Nb-Co-Cu compound NbCo₆Cu₅ (Cmmm)
functional: SevenNet-l3i5 (machine-learned potential)
remark: without LO-TO splitting
top zone-centre optical mode: 300 cm⁻¹

Co-Ni-Al compound Co₃Ni₅Al₄ (P3m1)
functional: SevenNet-l3i5 (machine-learned potential)
remark: without LO-TO splitting
top zone-centre optical mode: 336 cm⁻¹

Ca₄P₂ClI (R-3m)
functional: PET-OMat-S+D3(BJ) (machine-learned potential)
remark: without LO-TO splitting
top zone-centre optical mode: 318 cm⁻¹

Ag-In compound Ag₇In₂ (P-3m1)
functional: PET-OMat-S (machine-learned potential)
remark: without LO-TO splitting
top zone-centre optical mode: 132 cm⁻¹

cesium gallium selenide CsGaSe₃ (Cc)
functional: PET-OMAD-S (machine-learned potential)
remark: without LO-TO splitting
top zone-centre optical mode: 271 cm⁻¹

SnTi3C2Se2 (P3m1)
functional: PET-OMat-S (machine-learned potential)
remark: without LO-TO splitting
top zone-centre optical mode: 532 cm⁻¹

Co5CuGa4 (P4/mmm)
functional: PET-OMat-S (machine-learned potential)
remark: without LO-TO splitting
top zone-centre optical mode: 258 cm⁻¹

C₈H₆I₄ (P-1), under 1.5 GPa pressure
functional: rVV10
remark: without LO-TO splitting
top zone-centre optical mode: 3098 cm⁻¹

Li2PbO3 (Cmc21)
functional: GGA-PBEsol
remark: without LO-TO splitting
top zone-centre optical mode: 591 cm⁻¹

hafnium iron platinum silicide HfFePtSi₂ (I-4m2)
functional: r2SCAN meta-GGA
remark: without LO-TO splitting
top zone-centre optical mode: 567 cm⁻¹

In₃BP₄ (R3m)
functional: GFN1-xTB (tight binding)
remark: without LO-TO splitting
top zone-centre optical mode: 644 cm⁻¹

In₃Al₄AsP₆ (R3m)
functional: PET-OMAD-S (machine-learned potential)
remark: without LO-TO splitting
top zone-centre optical mode: 447 cm⁻¹

Hf4NiSb (P4/mcc)
functional: SevenNet-0 (machine-learned potential)
remark: without LO-TO splitting
top zone-centre optical mode: 274 cm⁻¹

FeAlO4 (I41md)
functional: CHGNet 0.3.0 (machine-learned potential)
remark: without LO-TO splitting
top zone-centre optical mode: 729 cm⁻¹

C₁₄H₁₄N₄O₆ (P-1), +1.5% strain applied along the [100] axis
functional: rVV10
remark: without LO-TO splitting
top zone-centre optical mode: 3319 cm⁻¹

TiSSe, sheet
functional: r2SCAN meta-GGA
remark: without LO-TO splitting
top zone-centre optical mode: 369 cm⁻¹

Ag8Cd (I4/mmm)
functional: MACE-MPA-0 (machine-learned potential)
remark: without LO-TO splitting
top zone-centre optical mode: 128 cm⁻¹

HfSiO₄ (F-43m), +2.4% strain applied along the [110] axis
functional: r2SCAN meta-GGA
remark: without LO-TO splitting
top zone-centre optical mode: 1078 cm⁻¹
measured: unstrained HfSiO4 (I41/amd): highest zone-centre phonon 1018 cm⁻¹ (Raman spectroscopy)

Ta-Ni compound Ta₅Ni (Cmmm)
functional: PET-OMat-S (machine-learned potential)
remark: without LO-TO splitting
top zone-centre optical mode: 183 cm⁻¹

Ge₃Si (P2₁/m)
functional: r2SCAN meta-GGA
remark: without LO-TO splitting
top zone-centre optical mode: 474 cm⁻¹

A-La₂O₃, -2% equibiaxial strain in (11-20)
functional: GGA-PBEsol
remark: without LO-TO splitting
top zone-centre optical mode: 447 cm⁻¹
measured: unstrained La2O3 (P-3m1): highest zone-centre phonon 408 cm⁻¹ (single crystal, Raman spectroscopy)

Nb-Zn-Cd-In compound NbZnCd₂In₃ (C2/m)
functional: MACE-MPA-0 (machine-learned potential)
remark: without LO-TO splitting
top zone-centre optical mode: 183 cm⁻¹

ZrIr2Pt (P4/mmm)
functional: PET-OMAD-S (machine-learned potential)
remark: without LO-TO splitting
top zone-centre optical mode: 202 cm⁻¹

strontium rhodium selenide SrRh₂Se₆ (P-31m)
functional: r2SCAN meta-GGA
remark: without LO-TO splitting
top zone-centre optical mode: 207 cm⁻¹